Computed values

Si₄GeSn₃ [P2], +2% axial strain in the [010] direction by r²SCAN → density of states within about 0.2 eV of the Fermi energy 0.018 states/eV per atom, E(ε) − E(0) 2.721 meV per atom, uniaxial stress (tension positive) 1.780 GPa
Zr₂InC MAX phase, (0001) plane strained biaxially by +2%, remaining dimensions unchanged by PBEsol (remark: doubtful: the average over energy may be far from the value at the Fermi level itself, and can even change the other way) → density of states within about 0.2 eV of the Fermi energy 0.290 states/eV per atom
VZrTiN₃ [P3m1] by LAK → density of states within about 0.2 eV of the Fermi energy 0.476 states/eV per atom
niccolite (nickel monoarsenide), pressurized to 15 GPa by MS2 → density of states within about 0.2 eV of the Fermi energy 0.378 states/eV per atom, mean magnitude of the group velocity on the Fermi surface 6.908 10⁵ m/s
manganese monogermanide (MnGe) [P2₁3] by PBEsol → density of states within about 0.2 eV of the Fermi energy 0.629 states/eV per atom, spin polarization ratio near the Fermi energy 8.11 %, largest single-site spin moment (m_max) 1.970 μ_B; vs experiment: ordered moment 1.81 μB (B20, for Mn, neutron powder diffraction)
BaZrGa₆ [P4/mmm] by PBEsol → density of states within about 0.2 eV of the Fermi energy 0.476 states/eV per atom
AuIn2Sn2 [Aea2], +4.5% biaxial strain in the (001) plane by r²SCAN → density of states within about 0.2 eV of the Fermi energy 0.336 states/eV per atom
CoAuSi₂ [Pmn2₁] by PBEsol → density of states within about 0.2 eV of the Fermi energy 0.374 states/eV per atom
InAuO [Cmme] by r²SCAN+D3(BJ) → density of states within about 0.2 eV of the Fermi energy 0.076 states/eV per atom
PtNiSi [F-43m], pressurized to 2.5 GPa by WC → density of states within about 0.2 eV of the Fermi energy 0.588 states/eV per atom, mean magnitude of the group velocity on the Fermi surface 6.840 10⁵ m/s
simple cubic elemental silicon by GFN1-xTB (tight binding) → density of states within about 0.2 eV of the Fermi energy 0.630 states/eV per atom, mean magnitude of the group velocity on the Fermi surface 8.106 10⁵ m/s
FeCoPdCu [Pmmm], -1.5% biaxial strain parallel to (001) by LAK → density of states within about 0.2 eV of the Fermi energy 0.510 states/eV per atom, mean magnitude of the group velocity on the Fermi surface 4.027 10⁵ m/s, spin polarization ratio near the Fermi energy -58.92 %, largest single-site spin moment (m_max) 3.223 μ_B
1T-molybdenum(IV) telluride [P-3m1] by rev-vdW-DF2 → density of states within about 0.2 eV of the Fermi energy 0.397 states/eV per atom
Cu₂TeBr₂ [Pmmm] by r²SCAN+D4 → density of states within about 0.2 eV of the Fermi energy 0.719 states/eV per atom
MoTi₂Si₆ [P-3m1], pressurized to 5 GPa by PBE → density of states within about 0.2 eV of the Fermi energy 0.372 states/eV per atom
Fe5W3 [Im-3m], on the lattice of Mo5W3 by BLYP → density of states within about 0.2 eV of the Fermi energy 1.003 states/eV per atom, spin polarization ratio near the Fermi energy 30.57 %, largest single-site spin moment (m_max) 2.797 μ_B
Cs3Bi2 [C2/c], +1% uniaxial strain along [100] by revPBE → density of states within about 0.2 eV of the Fermi energy 1.178 states/eV per atom
ReSSe [P6₃mc] by PBE+D3(BJ) → density of states within about 0.2 eV of the Fermi energy 0.719 states/eV per atom, G_VRH 33.42 GPa, Young's modulus E in the Hill approximation 83.48 GPa, stiffness matrix element C11 141.9 GPa, stiffness matrix element C12 9.88 GPa, stiffness matrix element C13 36.91 GPa
InB4N5 [R3m] by LDA → density of states within about 0.2 eV of the Fermi energy 0.164 states/eV per atom
AuBiNF [P3m1] by PBE+D3(BJ) → density of states within about 0.2 eV of the Fermi energy 0.430 states/eV per atom, mean magnitude of the group velocity on the Fermi surface 5.767 10⁵ m/s
HfTiMoS₆, 2D slab, with the lattice vectors of HfSnMoS₆ by r²SCAN → density of states within about 0.2 eV of the Fermi energy 0.422 states/eV per atom, spin polarization ratio near the Fermi energy 100 %, largest single-site spin moment (m_max) 1.636 μ_B
Pt2ZnSn [F-43m], at 16 GPa by rev-vdW-DF2 → density of states within about 0.2 eV of the Fermi energy 0.477 states/eV per atom, mean magnitude of the group velocity on the Fermi surface 7.141 10⁵ m/s
Au5Sb [R32] by PBEsol → density of states within about 0.2 eV of the Fermi energy 0.275 states/eV per atom
TaTiS₄, 2D slab by PBE → density of states within about 0.2 eV of the Fermi energy 0.639 states/eV per atom, spin polarization ratio near the Fermi energy 18.20 %, largest single-site spin moment (m_max) 0.203 μ_B
MgCu₂ [I4/mmm], ε = +3% along [100], all other strain components zero by PBE+D3(BJ) → density of states within about 0.2 eV of the Fermi energy 0.309 states/eV per atom, mean magnitude of the group velocity on the Fermi surface 10.68 10⁵ m/s, uniaxial stress (tension positive) 2.540 GPa
MoTiC₂ [P3m1] by PBEsol → density of states within about 0.2 eV of the Fermi energy 0.505 states/eV per atom
Pt₃NiSi₄ [Pm], +2% biaxial strain parallel to (001) by revPBE → density of states within about 0.2 eV of the Fermi energy 0.244 states/eV per atom
BaHg₂As₂ [I4/mmm] by LDA → density of states within about 0.2 eV of the Fermi energy 0.368 states/eV per atom
InGa₂AlSe₆ [R3] by PW91 (remark: doubtful: the k-mesh, or the interpolation on it, may be too coarse) → density of states within about 0.2 eV of the Fermi energy 0.013 states/eV per atom
AuAlTeSe [P4/nmm] by revPBE → density of states within about 0.2 eV of the Fermi energy 0.233 states/eV per atom
AuInSSe [R3m], pressurized to 6 GPa by PBE → density of states within about 0.2 eV of the Fermi energy 0.438 states/eV per atom, mean magnitude of the group velocity on the Fermi surface 5.680 10⁵ m/s
Hf₄Zr₃Mn [Pmm2], shear strain of +3.38% between the [001] and [010] directions by PBE → density of states within about 0.2 eV of the Fermi energy 0.999 states/eV per atom, spin polarization ratio near the Fermi energy 9.07 %, largest single-site spin moment (m_max) 3.260 μ_B, E(ε) − E(0) 2.412 meV per atom, shear stress 1.004 GPa